{"formula": "In4GaPAs4", "sg": "I4mm", "case": "+2.25% biaxial strain in the (001) plane", "xc": "DFT-PBE", "density of states within about 0.2 eV of the Fermi level [states/eV per atom]": 0.608, "energy relative to the unstrained cell [meV/atom]": 9.278, "mean in-plane stress, positive in tension [GPa]": 2.667}
{"formula": "Ga6AsSb5", "sg": "Cm", "case": "(001) biaxial strain, ε = +1%", "xc": "DFT-r2SCAN", "longest distance from Ga to its first shell of neighbours [Å]": 2.688, "strain normal to the (001) plane [%]": -0.481}
{"formula": "Ba2ZrMoO6", "sg": "Fm-3m", "xc": "DFT (LDA)", "remark": "doubtful", "largest spin moment on one atom [μB]": 0.001}
{"formula": "6H-zinc(II) sulfide", "sg": "P63mc", "case": "-1.5% [0001] uniaxial strain", "xc": "DFT (LDA)", "volume [Å³ per atom]": 18.3, "measured": "unstrained ZnS (8-layer polytype, P63mc): volume = 19.71 Å³/atom (diffraction)"}
{"formula": "chromium trifluoride", "sg": "R-3c", "xc": "DFT-PBEsol", "net moment [μB per atom]": 0.00}
{"formula": "Ba2TiHfO6", "sg": "Fm-3m", "xc": "DFT-PBE", "calculated band gap [eV]": 2.48, "measured": "BaHf0.5Ti0.5O3 (alloy, amorphous): optical gap = 4.6 eV (film, direct allowed transition fit, spectroscopic ellipsometry)"}
{"formula": "FeCoB2", "sg": "P21/m", "case": "(001) biaxial strain, ε = -0.8%", "xc": "DFT-PBE", "longest distance from B to its first shell of neighbours [Å]": 1.807, "strain normal to the (001) plane [%]": 0.925}
{"formula": "Sn2SSe", "sg": "R-3m", "case": "(11-20) biaxial strain, ε = -1.5%", "xc": "DFT-PBEsol", "energy relative to the unstrained cell [meV/atom]": 3.549, "mean in-plane stress, positive in tension [GPa]": -1.556}
{"formula": "Ag2TaNbS6", "sg": "Pmc21", "xc": "DFT-PBE", "energy of formation [eV per atom]": -0.63}
{"formula": "stishovite (silicon dioxide)", "sg": "P42/mnm", "xc": "DFT-PBEsol", "volume [Å³ per atom]": 7.8, "measured": "volume = 7.77 Å³/atom (300 K, diffraction)"}
{"formula": "cotunnite (lead dichloride)", "sg": "Pnma", "case": "(010) biaxial strain, ε = +2.25%", "xc": "DFT-r2SCAN", "longest distance from Cl to its first shell of neighbours [Å]": 3.208}
{"formula": "CdZnW2O8", "sg": "P2", "xc": "SevenNet-l3i5 (machine-learned potential)", "remark": "without LO-TO splitting", "top optical phonon [cm⁻¹]": 830}
{"formula": "SnSSe", "sg": "P2/m", "case": "+1% [001] uniaxial strain", "xc": "PBE+D3(BJ)", "lattice constant a [Å]": 5.904, "lattice constant b [Å]": 3.750, "lattice constant c [Å]": 6.555, "density [g/cm³]": 5.258, "mean distance to the nearest neighbour [Å]": 2.643, "shortest distance from S to its first shell of neighbours [Å]": 2.609}
{"formula": "hcp Li", "sg": "P63/mmc", "xc": "DFT-PBEsol", "density of states within about 0.2 eV of the Fermi level [states/eV per atom]": 0.492, "mean Fermi velocity [10⁵ m/s]": 7.660, "Drude plasma energy (mean over directions) [eV]": 6.531, "Drude plasma energy (in the basal plane) [eV]": 6.532, "Drude plasma energy (along c) [eV]": 6.530, "resistivity times mean free path, ρλ (mean over directions) [10⁻¹⁶ Ω m²]": 9.554, "measured": "Li (Im-3m): plasma energy = 6.4 eV (by fitting optical data), plasma energy = 6.4 eV (Drude fit to optical data)"}
{"formula": "LuBa2Cu3O6", "sg": "P4/mmm", "case": "(110) biaxial strain, ε = +2%", "xc": "DFT-PBEsol", "volume [Å³ per atom]": 14.7, "measured": "unstrained LuBa2Cu3O6 (P4/mmm): volume = 14.55 Å³/atom (diffraction)"}
{"formula": "AlBN2", "sg": "Imm2", "case": "under uniaxial strain of +1.6% in the [010] direction, other dimensions fixed", "xc": "r2SCAN+D3(BJ)", "mean distance to the nearest neighbour [Å]": 1.623, "shortest distance from N to its first shell of neighbours [Å]": 1.472, "longest distance from N to its first shell of neighbours [Å]": 1.852}
{"formula": "Th5Sb3", "sg": "P63/mcm", "xc": "SevenNet-l3i5 (machine-learned potential)", "lowest optical phonon at the zone centre (negative if imaginary) [cm⁻¹]": 39.77}
{"formula": "lead sulphide", "sg": "Fm-3m", "case": "at the lattice parameters of PbSe", "xc": "DFT-PBEsol", "longitudinal speed of sound in a polycrystal [km/s]": 3.252, "transverse speed of sound in a polycrystal [km/s]": 1.968, "elastic Debye temperature [K]": 212.4, "measured": "unstrained PbS (Fm-3m): longitudinal speed of sound = 3.75 km/s (298 K), transverse speed of sound = 1900 m/s (300 K, ultrasonic pulse-echo); unstrained PbS (rock salt, Fm-3m): Debye temperature = 229 K (300 K)"}
{"formula": "CuAu-I ordered InGaAs2", "xc": "DFT-PBE", "remark": "without LO-TO splitting", "top optical phonon [cm⁻¹]": 224}
{"formula": "NbWS4", "sg": "P-6m2", "case": "(0001) biaxial strain, ε = +0.8%", "xc": "rev-vdW-DF2", "lattice constant a [Å]": 3.269, "lattice constant c [Å]": 12.20, "density [g/cm³]": 5.953, "mean distance to the nearest neighbour [Å]": 2.451, "shortest distance from W to its first shell of neighbours [Å]": 2.437, "longest distance from W to its first shell of neighbours [Å]": 2.437}
{"formula": "Pt6GaAl", "sg": "P4/mmm", "case": "at 1.5 GPa", "xc": "DFT-PBE", "density of states within about 0.2 eV of the Fermi level [states/eV per atom]": 0.624}
{"formula": "BiSbSe2Te", "case": "freestanding sheet, biaxial in-plane strain ε = +1%", "xc": "DFT-PBE", "electron affinity [eV]": 4.94}
{"formula": "In6PAs4Sb", "sg": "R3", "xc": "MACE-MPA-0 (machine-learned potential)", "energy of formation [eV per atom]": -0.22}
{"formula": "rhodium germanide", "sg": "Pm-3m", "xc": "DFT-PBEsol", "remark": "doubtful: it includes the strain energy of another functional's geometry", "energy of formation [eV per atom]": -0.33, "measured": "RhGe (Pnma): formation enthalpy = -110 kJ/mol (by direct synthesis calorimetry)"}
{"formula": "CuAu-type copper indium sulfide", "case": "+1% [100] uniaxial strain", "xc": "DFT-PBE", "energy relative to the unstrained cell [meV/atom]": 0.188, "uniaxial stress, positive in tension [GPa]": 0.680}
{"formula": "K2NiF4-type Ba2ZrO4", "case": "-1.5% [110] uniaxial strain", "xc": "DFT-PBE", "energy relative to the unstrained cell [meV/atom]": 1.932, "uniaxial stress, positive in tension [GPa]": -2.320}
{"formula": "Pb2RuNbO6", "sg": "P4/mmm", "xc": "DFT-r2SCAN", "density of states within about 0.2 eV of the Fermi level [states/eV per atom]": 0.222, "spin polarisation near the Fermi level [%]": -83.87, "largest spin moment on one atom [μB]": 0.845}
{"formula": "K6NiO4", "sg": "P63mc", "xc": "PBE+U", "volume [Å³ per atom]": 19.3}
{"formula": "ScTiN2", "sg": "P4/mmm", "case": "P4/mmm ordering, 22% unlike pairs", "xc": "DFT-PBEsol", "volume [Å³ per atom]": 10.2}
{"formula": "GeSi7", "sg": "R3m", "case": "+1.5% [0001] uniaxial strain", "xc": "Tersoff (force field)", "volume [Å³ per atom]": 20.5}
{"formula": "Li2TaNbO6", "sg": "R-3", "case": "at 4 GPa", "xc": "HSE06@PBE", "calculated band gap [eV]": 4.90}
{"formula": "Mg3S2Se", "sg": "I-4m2", "xc": "PET-MAD-S 1.6 (machine-learned potential)", "shear modulus (Hill average) [GPa]": 19.63, "Young's modulus (Hill average) [GPa]": 52.54, "elastic constant C11 [GPa]": 87.15, "elastic constant C12 [GPa]": 28.43, "elastic constant C13 [GPa]": 46.85, "elastic constant C33 [GPa]": 67.97}